DFT results

## ordered In0.25Ga0.25Al0.5N (No. 187)
r²SCAN+D3(BJ)-ATM+SOC results
average electron effective mass: 0.19 mₑ

## MgZn2Te3 (No. 186), fixed CdZn2Te3 cell
HSE06@PBE results
computed minimum direct band gap: 2.216 eV

## cubic perovskite KSnI3 (Pm-3m), at 6 GPa
PET-MAD-S 1.6 (machine-learned potential) results
remark: without LO-TO splitting
top zone-centre optical mode: 160 1/cm

## ordered PdGe0.5Si0.5 (No. 26), sheared by +5.4% between the [001] and [100] axes
revPBE results
computed VBM–CBM gap: 0.00 eV

## hcp technetium (No. 194)
WC+SOC results
density of states within about 0.2 eV of the Fermi energy: 0.961 states/eV per atom
average electron speed at the Fermi level: 5.112 10⁵ m/s

## Na2MnAlF7 (No. 74)
PBE+U results
net magnetization: 0.00 Bohr magnetons per atom

## Nb3Mo4 (C2/m)
r²SCAN results
lattice parameter along the a axis: 10.22 angstrom
b lattice parameter: 3.202 angstrom
length of lattice vector c: 7.157 angstrom
volumetric mass density: 9.485 g/cm^3
average distance from each atom to its closest neighbor: 2.749 angstrom
∠(a, c) of the conventional cell: 97.80 degrees

## LaFe3O6 (No. 156)
HSE06 results
remark: not the ground state
net magnetization: 1.50 Bohr magnetons per atom

## ScIn2GaO6 (R3), -1% uniaxial strain along [1-100]
PBEsol results
average electron effective mass: 0.28 mₑ

## PbAl2TiO6 (No. 121)
AM05 results
average electron effective mass: 1.46 mₑ

## barium titanate (No. 38)
PBE results
remark: without LO-TO splitting
top zone-centre optical mode: 553 1/cm
expt.: highest zone-centre phonon 532 cm⁻¹ (Raman scattering)

## NbAlB4 (No. 47), +2.4% (100) biaxial strain
PBE results
maximum distance from B to its first-shell neighbors: 1.837 angstrom
perpendicular strain ε_⊥ along the (100) normal: -0.850 %